| crystal | space group | case | experiment | functional | remark | result |
|---|---|---|---|---|---|---|
| Li4FeAs2 | Immm | - | - | DFT (PBEsol) | - | aggregate Young's modulus Y (VRH) 14.36 GPa; Hill-averaged Poisson ratio 0.325; polycrystalline longitudinal sound velocity 2.906 km/s; shear sound speed (polycrystalline) 1.478 km/s; Debye temperature from elastic wave velocities 175.1 K |
| BrCl6K | No. 12 | - | - | r2SCAN meta-GGA | - | length of lattice vector a 7.882 Å; cell parameter along the b axis 12.06 Å; unit cell dimension c 5.558 Å; crystal density 2.182 g cm⁻³; ⟨dNN⟩ 2.302 Å; β angle of the conventional unit cell 107.1 ° |
| ScNbO4 (scandium niobate) | No. 115 | on the lattice of YNbO4 | - | MGGAC | doubtful | electron effective mass 0.71 m0 |
| CTe2 (carbon ditelluride) | No. 205 | - | - | PET-OMat-S+D3(BJ) (machine-learned potential) | - | volume 34 Å³/atom |
| LaInS2 (lanthanum indium sulfide) | No. 166 | - | - | DFT (PBEsol) | - | electron effective mass 1.18 m0 |
| rutile magnesium fluoride | - | - | band gap 12.4 eV (reflectance) | DFT (PBEsol) | - | computed min. direct gap 6.891 eV |
| BaTa2S6 (barium tantalum sulfide) | No. 12 | +2% biaxial strain in the (100) plane, other dimensions held | - | HSE06 hybrid DFT | - | computed min. direct gap 2.205 eV; energy difference ΔE with respect to the unstrained lattice 6.174 meV per atom; average in-plane normal stress (+ tensile, − compressive) 1.857 GPa |
| ordered Sr0.25Ca0.75Po | No. 221 | - | - | vdW-DF-C09 | - | directional harmonic mean hole mass ⟨1/mh*⟩⁻¹ 0.224 m0; GH 22.78 GPa; aggregate Young's modulus Y (VRH) 56.74 GPa; stiffness matrix element C11 90.38 GPa; stiffness matrix element C12 10.47 GPa |
| Ti3Co2Cu2Al | Pmm2 | - | - | DFT (PBEsol) | - | ΔHf -0.2 eV per atom |
| alpha-krypton difluoride | - | at 1 GPa | - | SevenNet-l3i5+D3(BJ) (machine-learned potential) | - | frequency of the lowest Γ-point optical mode (negative values denote imaginary frequencies) 113.3 cm⁻¹ |
| Al2BIn3Sb6 | No. 25 | - | - | HSE06 hybrid DFT | - | computed min. direct gap 0.461 eV |
| L21 AlCrNi2 | - | - | - | RPA@PBEsol | doubtful: it includes the strain energy of another functional's geometry | ΔHf -0.3 eV per atom |
| Y2Co2O5 (yttrium cobalt oxide) | No. 84 | - | - | optB88-vdW | - | mean density of states in a window of roughly ±0.4 eV centred on EF 0.507 states/eV per atom; spin polarization near the Fermi level -84.34 %; maximum spin magnetic moment on a single atom 0.937 μ_B |
| UIr3B2 (uranium iridium boride) | No. 191 | +1% uniaxial strain along [0001] | - | OFR2 | - | mean density of states in a window of roughly ±0.2 eV centred on EF 0.719 states/eV per atom; spin polarization near the Fermi level 64.77 %; maximum spin magnetic moment on a single atom 1.997 μ_B |
| Nb2Mo3N5 | P-6m2 | - | - | DFT-LDA | doubtful: it includes the strain energy of another functional's geometry | ΔHf -1.0 eV per atom |
| ZrSn3S8 (zirconium tin sulfide) | No. 156 | - | - | r2SCAN+D3(BJ) | - | ΔHf -0.9 eV per atom |
| Ag2Sn3PbAs6 (silver tin lead arsenide) | No. 1 | - | - | MACE-MPA-0 (machine-learned potential) | - | GH 10.80 GPa; aggregate Young's modulus Y (VRH) 29.95 GPa; Hill-averaged Poisson ratio 0.386; polycrystalline longitudinal sound velocity 3.155 km/s; shear sound speed (polycrystalline) 1.358 km/s; Debye temperature from elastic wave velocities 148.7 K |
| TiWMn4 | P-3m1 | - | - | r2SCAN meta-GGA | - | crystal density 10.21 g cm⁻³; ⟨dNN⟩ 2.442 Å; length of lattice vector a 4.689 Å; unit cell dimension c 7.711 Å; mean Ti-site bond distance (CN = 16) 2.785 Å |
| MnAu3 | Pm-3m | - | - | SevenNet-l3i5 (machine-learned potential) | not the ground state | polycrystalline longitudinal sound velocity 3.163 km/s; shear sound speed (polycrystalline) 1.184 km/s; Debye temperature from elastic wave velocities 156.1 K |
| intermetallic FeCoNi6 | No. 123 | - | - | DFT-LDA | - | M_orb for the most magnetic atomic species 0.058 μ_B; Hill-averaged Poisson ratio 0.300; polycrystalline longitudinal sound velocity 6.553 km/s; shear sound speed (polycrystalline) 3.501 km/s; Debye temperature from elastic wave velocities 538.0 K |
| TiSn2PtSe8 (titanium tin platinum selenide) | No. 10 | - | - | r2SCAN+D3(BJ) | - | volume 24 Å³/atom |
| GePbSn2 | No. 187 | +1.6% biaxial strain in the (10-10) plane, other dimensions held | - | HSE06 hybrid DFT | - | mean density of states in a window of roughly ±0.2 eV centred on EF 0.094 states/eV per atom |
| HfTiVSe6 (hafnium titanium vanadium selenide) | No. 8 | -1.5% uniaxial strain along [010] | - | r2SCAN+D3(BJ) | - | volume 22 Å³/atom |
| HfGeO4 (hafnium germanate) | No. 115 | - | - | r2SCAN meta-GGA | - | computed E_gap 1.8 eV |
| MnP-type palladium monosilicide | - | at 3 GPa | - | r2SCAN meta-GGA | - | mean density of states in a window of roughly ±0.2 eV centred on EF 0.230 states/eV per atom |
| CO2 (carbon dioxide) | No. 136 | at 2 GPa | - | GLLB-SC | - | electron effective mass 0.91 m0 |
| tetragonal SiS2 | I-42d | at 1.5 GPa | SiS2 (I-42d) at ambient pressure: volume 21.34 Å³/atom (diffraction) | PET-MAD-S 1.6 (machine-learned potential) | - | volume 21 Å³/atom |
| CsBe4As3 (cesium beryllium arsenide) | No. 123 | -3% uniaxial strain along [001] | - | PBEsol+D3 | - | directional harmonic mean hole mass ⟨1/mh*⟩⁻¹ 0.231 m0; energy difference ΔE with respect to the unstrained lattice 3.618 meV per atom; uniaxial stress (tension positive) -2.123 GPa |
| Ti4N3 (titanium nitride) | No. 139 | - | - | PBEsol+DMFT | - | largest lasting magnetic moment of any d shell in the paramagnetic regime 0.155 μ_B; largest instantaneous d-shell moment m_inst 1.535 μ_B; quasiparticle mass renormalization 1.235 |
| ordered Cd0.75Hg0.25S | No. 38 | - | - | mBJ | - | median of the optical transition energies 6.888 eV |
| Ba3Sr3Pb2SbGe3 | C2 | - | - | DFT (PBEsol) | - | ΔHf -0.6 eV per atom |
| CBr3F (tribromofluoromethane) | No. 62 | at 3 GPa | - | rVV10 | doubtful | electron effective mass 1.02 m0 |